First-principles data

formula	symmetry	system	method	calculated band gap [eV]	experiment
Ti$_2$V$_3$S$_4$Se$_6$	P3m1	-	TASK	0.00	-
Ir$_5$Al$_4$Ge	P4/mmm	-2% uniaxial strain parallel to [110]	WC	0.00	-
Ag$_2$AlAsS$_4$	P1	-	PBEsol	1.11	-
ZrTaHf$_2$	Fm$\bar{3}$m	-	HSE06	0.00	-
OsRuP$_4$	P2/m	-	HSE06	1.19	-
InSnSb	P63mc	+1.2% uniaxial strain along [0001]	HSEsol+SOC	0.00	-
CaIn$_2$PbCl$_6$	R3	-	LDA	3.25	-
Cd$_3$ZnS$_4$	R3m	-	DD-RSH-CAM	2.90	-
Al3GaO4	P1	-	B3LYP	3.99	-
germanium monohydride	R$\bar{3}$m	constrained to the SiH lattice	HSE06+D3	2.40	-
Ga2O3	Ia-3	-	HSE06	4.33	Ga2O3 (beta, monoclinic, C2/m): band gap = 4.6 eV (powder, 300 K, diffuse reflectance)
TaW$_2$N$_3$	Cm	-	HISS+SOC	0.00	-